compound; symmetry; system; method; remark; result; expt.
YSc2Zn; P4/mmm; Ga substituting for Zn, 1 in 8; LDA; -; density of states within about 0.4 eV of the Fermi energy 1.310 states/eV per atom; -
Ca4 N1 Sn2; -; (001)-cut slab, about 7 Å thick (on the ordered crystal's own axes), with Cd for the outermost Ca; MS-PBEl; -; vacuum work function 4.32 eV; -
Al4 Co2 Ni1 Ru1; P4/mmm; neutral N interstitial, 32-atom cell, from the pure elements; r2SCAN; -; formation energy E_f 1.46 eV; -
BaSrLa2F10; I4/mmm; -; PBEsol+D3; -; orientationally averaged effective hole mass (harmonic average) 2.774 mₑ; -
NbOBr2; -; sheet; PBEsol; -; VBM depth below vacuum 5.65 eV; -
N1 Ti3 Zn1; Cmcm; Cu-for-Zn substitution, 25% Cu; r2SCAN; -; "cell length a 3.058 Å; b-axis length 10.61 Å; unit-cell edge length c 8.258 Å; average distance from the dopant site to its 8 nearest neighbors 2.663 Å; relative change in volume per atom -0.822 %"; -
Mn2Fe5Al; I4/mmm; (100) surface, 7.7 Å film; HISS; doubtful: it includes the strain energy of another functional's geometry; specific surface energy 0.60 J/m²; -
Mo1 Ta3; P4/nmm; (100) slab, 9.7 Å film; HSE06; -; calculated bandgap energy 0.00 eV; -
silver tetrathioarsenate (Ag3AsS4); Pmn21; (100) slab, 7.7 Å film; r2SCAN; -; calculated lowest direct band-gap energy E_dir 1.830 eV; -
Pd8 Te1; -; (110)-cut slab, about 12 Å thick; vdW-DF2; -; vacuum work function 5.41 eV; -
Al5 As2 Ga2 Sb5; R3m; neutral antisite Ga on the Sb sublattice (site 5 of 5), 42-atom cell, from the pure elements; LDA; doubtful: it includes the strain energy of another functional's geometry; formation energy E_f 1.45 eV; -
PbI2; P3m1; sheet, 2 layers; MGGAC; -; CBM depth below vacuum 3.49 eV; -
La3 O6 Sc1; R-3; neutral O monovacancy (next to 1 Sc), 40-atom cell, from the pure elements; r2SCAN+D3(BJ)-ATM; -; formation energy E_f 7.05 eV; -
zinc carbodiimide (ZnCN2); I-42d; (110) slab, 6.2 Å film; HSE06; doubtful: the cells may differ in a second way, such as a distortion that only some of them made, so their differences needn't come from the stated change; calculated bandgap energy 4.81 eV; bulk ZnCN2 (I-42d): band gap = 4.32 eV (indirect gap)
As3 P1 Sc8 Te3; R-3m; neutral Sc monovacancy (5-fold site), 30-atom cell; r2SCAN; doubtful: the average over energy may be far from the value at the Fermi level itself, and can even change the other way; density of states within about 0.4 eV of the Fermi energy 0.533 states/eV per atom; -
F3 H1 Mg1 Rb2; -; (100)-cut slab, about 10 Å thick ({100} on the underlying tetragonal axes), with K for the outermost Rb; SOGGA; -; CBM depth below vacuum 0.83 eV; -
Sc6Sb2P; P-62m; In substituting for Sb, 25% In; r2SCAN+D3(BJ)-ATM; -; density of states within about 0.4 eV of the Fermi energy 1.070 states/eV per atom; -
Ti5Ta3C4; Cm; N substituting for C (next to 2 Ta and 4 Ti), 1 in 8; r2SCAN+SOC; -; density of states within about 0.4 eV of the Fermi energy 0.611 states/eV per atom; -
Ba1 O8 P2 Y1; P-3m1; Cl-for-O substitution (1-fold site), 1 in 24; HSEsol; -; density of states within about 0.4 eV of the Fermi energy 0.473 states/eV per atom; -
Cr; Im-3m; -; HSE06; -; density of states within about 0.4 eV of the Fermi energy 0.439 states/eV per atom; -
Ca5 Sr3; Cmmm; -; MS1; -; density of states within about 0.4 eV of the Fermi energy 1.015 states/eV per atom; -
L12 Fe3Pt; Pm-3m; Ag substituting for Fe, 1 in 24; MS1; doubtful: it includes the strain energy of another functional's geometry; substitution energy 0.61 eV; -
Pb8S4Se3Te; P-1; neutral Pb vacancy (site 3 of 4), 32-atom cell, from the pure elements; PET-OMat-S (machine-learned potential); -; formation energy E_f 1.74 eV; -
Mg2InN; R-3m; (11-20) surface, 8.0 Å film; optB88-vdW; doubtful; density of states within about 0.2 eV of the Fermi energy 0.197 states/eV per atom; -
Ga3 Nb4 Ta1; C2/c; neutral Ta monovacancy, 32-atom cell; r2SCAN; -; density of states within about 0.4 eV of the Fermi energy 0.593 states/eV per atom; -
Ba1 Ge2 In4; P42/mnm; -; optB88-vdW; -; density of states within about 0.4 eV of the Fermi energy 0.459 states/eV per atom; -
Ge1 Hf2; I4/mcm; -; OFR2; doubtful: it includes the strain energy of another functional's geometry; formation energy from the elements -0.69 eV per atom; -
Li2 S1 Se1 Si1 Te2 Zn1; P1; -; PBEsol; -; S–neighbour distance averaged over the 4 closest atoms 2.326 Å; -
Pb4 S5 Se2 Sn3; Cm; neutral antisite S on the Pb sublattice (site 1 of 4), 42-atom cell, from the pure elements; r2SCAN; -; formation energy E_f 2.00 eV; -
zinc aluminate spinel; Fd-3m; Se-for-O substitution, 1 in 16; LDA; doubtful: it includes the strain energy of another functional's geometry; substitution energy 6.74 eV; -
Al4 Ga1 N5; I-4; (100) slab, 13.9 Å film; HSE06; -; calculated lowest direct band-gap energy E_dir 2.083 eV; -
Ra2AuO3; Immm; (001) surface, 20.1 Å film; MGGAC; -; vacuum work function 1.29 eV; -